SnGeCSe in R3m | DFT (PBEsol) | formation energy: 0.71 eV per atom
ZnCd$_{6}$SeTe$_{6}$ in Cm | PET-OMAD-S (machine-learned potential) | bulk modulus: 42 GPa
ReMoTe$_{4}$ in Cm | PBE+D3(BJ) | formation energy: -0.05 eV per atom
HgPbS$_{2}$ in P-4m2 | DFT (PBE) | mean electron effective mass: 0.28 electron masses
Zr$_{5}$AsPTe$_{4}$ in R3m, (0001) in-plane biaxial strain of +1% | optB88-vdW | calculated band gap: 0.00 eV
CoK$_{2}$P$_{2}$O$_{7}$ in P-42$_{1}$m | PBE+U | formation energy: -2.53 eV per atom
cubic perovskite SnPbO$_{3}$, pressurized to 2 GPa | HSE06@PBE | calculated band gap: 3.28 eV [lab value: SnPbO3 (Fd-3m) at ambient pressure: band gap 2.8 eV (powder, UV-vis diffuse reflectance)]
2H-PbI$_{2}$, (0001) in-plane biaxial strain of -2.25% | PBE0 | calculated band gap: 3.53 eV [lab value: unstrained PbI2 (P-3m1): band gap 2.3 eV]
HfTi3AlN3 in P-3m1, +1% uniaxial strain along [0001] | DFT-LDA | volume: 11.5 Å³ per atom
WTaS$_{2}$Se$_{2}$, nanosheet | DFT (PBE) | density of states within about 0.2 eV of the Fermi level: 0.558 states/eV per atom
SnBa$_{3}$S$_{4}$ in Pm-3m | DFT (PBEsol) | formation energy: -1.67 eV per atom
Al$_{2}$In$_{2}$S$_{5}$O in C2, uniaxial strain ∥ [100]: +1% | DFT (PBE) | calculated band gap: 0.73 eV